{"compound": "KO3Br", "space_group": "R3m", "method": "GGA-PBE", "mean atomic volume [Å³/atom]": 18.6, "lab value": "volume 16.95 Å³/atom (diffraction)"}
{"compound": "MgLu2O4", "space_group": "I4/mmm", "system": "at 3 GPa", "method": "DFT-LDA", "softest optical mode frequency at q = 0 (negative if unstable) [cm^-1]": -143.9}
{"compound": "ordered ZnSe0.5Te0.5", "space_group": "R3m", "system": "-2% biaxial strain in the (0001) plane", "method": "GGA-PBE", "remark": "without LO-TO splitting", "ω_max(Γ) [cm^-1]": 204}
{"compound": "NbW2MoSe8", "space_group": "Imm2", "system": "at 3 GPa", "method": "GFN1-xTB (tight binding)", "density of states N(E) averaged over approximately EF ± 0.4 eV [states/eV per atom]": 0.315}
{"compound": "rock-salt LiCl", "space_group": "Fm-3m", "system": "at 1.5 GPa", "method": "GW (G0W0@PBE)", "calculated minimum direct band gap [eV]": 9.376, "lab value": "LiCl (NaCl structure, Fm-3m) at ambient pressure: band gap 9.5 eV (approximate value)"}
{"compound": "D022 NbPd3", "system": "+2.4% biaxial strain in the (100) plane", "method": "GGA-PBE", "density of states N(E) averaged over approximately EF ± 0.2 eV [states/eV per atom]": 0.491, "mean carrier speed at the Fermi energy [10⁵ m/s]": 4.459, "ΔE vs. the undeformed cell [meV/atom]": 11.64, "mean biaxial stress (tension positive) [GPa]": 4.675}
{"compound": "ZrAl3-type Pd3Tl", "space_group": "I4/mmm", "method": "GGA-PBEsol", "calculated band gap [eV]": 0.00}
{"compound": "InGa5P2As4", "space_group": "Pm", "method": "GGA-PBE", "enthalpy of formation [eV per atom]": -0.34}
{"compound": "hcp Ag", "space_group": "P6_3/mmc", "method": "PET-MAD-S 1.6 (machine-learned potential)", "mean atomic volume [Å³/atom]": 17.5, "lab value": "volume 17.81 Å³/atom (diffraction)"}
{"compound": "InAlPAs", "space_group": "P3m1", "system": "-1.6% biaxial strain in the (0001) plane", "method": "revPBE+D3(BJ)", "calculated band gap [eV]": 0.79}
{"compound": "GeSe2", "system": "two-dimensional structure", "method": "GGA-PBEsol", "enthalpy of formation [eV per atom]": -0.13}
{"compound": "rock-salt RbF", "space_group": "Fm-3m", "method": "GGA-PBE", "calculated minimum direct band gap [eV]": 5.544, "lab value": "band gap 10.3 eV (NaCl structure)"}
{"compound": "ε-TiH2", "method": "r2SCAN meta-GGA", "remark": "without LO-TO splitting", "ω_max(Γ) [cm^-1]": 1407}
{"compound": "FePd", "space_group": "R-3m", "system": "no spin", "method": "GGA-PBEsol", "mean atomic volume [Å³/atom]": 12.3}
{"compound": "In2O3", "space_group": "C2/m", "method": "GGA-PBEsol", "ρ [g/cm^3]": 6.970, "mean distance to the closest neighbouring atom [angstrom]": 2.090, "lattice parameter a [angstrom]": 12.12, "b [angstrom]": 3.314, "cell length c [angstrom]": 6.864, "interaxial angle β in the conventional cell [deg]": 106.3, "lab value": "In2O3 (bcc, Ia-3): density 7.18 g/cm³"}
{"compound": "β-HgS", "space_group": "F-43m", "system": "on the lattice of CdS", "method": "GGA-PBEsol", "vL (polycrystal) [km/s]": 3.361, "transverse wave speed cT in a polycrystalline solid [km/s]": 1.341, "Debye temperature (elastic) [K]": 155.1, "lab value": "unstrained HgS (cinnabar, P3121): longitudinal speed of sound 2.4 km/s, transverse speed of sound 1.27 km/s; unstrained HgS (phase not stated): Debye temperature 152 K (calorimetric, extrapolated to 0 K)"}
{"compound": "RbLiO8Br2", "space_group": "R3m", "method": "DFT-LDA", "mean atomic volume [Å³/atom]": 19.9}
{"compound": "PtPdNi2Si4", "space_group": "Pm", "method": "GGA-PBE", "enthalpy of formation [eV per atom]": -0.55}
{"compound": "ordered GaP0.5Sb0.5", "space_group": "P-4m2", "method": "GGA-PBEsol", "remark": "without LO-TO splitting", "ω_max(Γ) [cm^-1]": 323}
{"compound": "Li2Be2CTe", "space_group": "P4mm", "system": "at 5 GPa", "method": "GGA-PBE", "mean atomic volume [Å³/atom]": 12.1}
{"compound": "wurtzite GaN", "method": "GGA-PBE", "softest optical mode frequency at q = 0 (negative if unstable) [cm^-1]": 136.3, "mean clamped-ion dielectric constant": 6.061, "directionally averaged long-wavelength refractive index": 2.462, "lab value": "electronic permittivity 5.35 (hexagonal, 298 K), refractive index 2.5 (wurtzite)"}
{"compound": "BaSnS2", "space_group": "P2_1/c", "system": "+1% uniaxial strain along [010]", "method": "r2SCAN meta-GGA", "CBM effective mass [m₀]": 0.61}
{"compound": "Ga2AlP3", "space_group": "P3m1", "method": "r2SCAN meta-GGA", "CBM effective mass [m₀]": 0.37}
{"compound": "NaNbO3", "space_group": "R3c", "method": "MACE-MPA-0 (machine-learned potential)", "bulk modulus B0 [GPa]": 97, "lab value": "NaNbO3 (Pbcm): bulk modulus 157.5 GPa (298 K)"}
{"compound": "Co7Ge4", "space_group": "P-6m2", "system": "+1.5% biaxial strain in the (0001) plane", "method": "DFT-LDA", "perpendicular strain ε⊥ along the (0001) normal [%]": -1.075}
{"compound": "ordered Cd0.5Zn0.5F2", "space_group": "Cmmm", "system": "-3% uniaxial strain along [100], other dimensions held", "method": "AM05", "ΔE vs. the undeformed cell [meV/atom]": 7.583, "uniaxial stress (tension positive) [GPa]": -6.289}
{"compound": "cubic TiAl3", "method": "EAM (force field)", "shear modulus (VRH average) [GPa]": 22.77, "VRH Young's modulus [GPa]": 59.33, "c11 [GPa]": 71.34, "c12 [GPa]": 39.61, "c44 [GPa]": 29.00, "ν_VRH": 0.303, "lab value": "TiAl3 (tI8, I4/mmm): shear modulus 93 GPa (polycrystal, average of single-crystal constants); TiAl3 (I4/mmm): Young's modulus 220 GPa (nanoindentation), Poisson's ratio 0.196 (ultrasonic pulse echo)"}
{"compound": "AlBNSb", "space_group": "Cm", "method": "r2SCAN meta-GGA", "shortest Sb–X distance (X in the first shell) [angstrom]": 2.229, "longest Sb–neighbour distance in the first coordination sphere [angstrom]": 2.255}
{"compound": "WSeTe", "system": "sheet", "method": "r2SCAN meta-GGA", "remark": "doubtful", "VBM depth below vacuum [eV]": 4.71}
{"compound": "ordered W0.5Mo0.5N", "space_group": "P6_3/mmc", "system": "-1.5% biaxial strain in the (0001) plane", "method": "GGA-PBE", "density of states N(E) averaged over approximately EF ± 0.2 eV [states/eV per atom]": 0.356, "ΔE vs. the undeformed cell [meV/atom]": 10.62, "mean biaxial stress (tension positive) [GPa]": -11.73}
{"compound": "Al2NP", "space_group": "P3m1", "system": "on the lattice of Ga2NP", "method": "GGA-PBE", "mean distance to the closest neighbouring atom [angstrom]": 2.069, "avg. 1NN shell distance (Al site) [angstrom]": 2.141}
{"compound": "Mo", "space_group": "Im-3m", "method": "DFT-LDA", "density of states N(E) averaged over approximately EF ± 0.2 eV [states/eV per atom]": 0.621, "mean carrier speed at the Fermi energy [10⁵ m/s]": 8.178, "shear modulus (VRH average) [GPa]": 127.8, "VRH Young's modulus [GPa]": 334.7, "c11 [GPa]": 513.0, "c12 [GPa]": 182.5, "lab value": "shear modulus 125.6 GPa (bcc, polycrystal, 293 K), Young's modulus 320 GPa (bcc, 293 K), C11 464.8 GPa (bcc, 298 K), C12 176 GPa (bcc, single crystal, 298 K)"}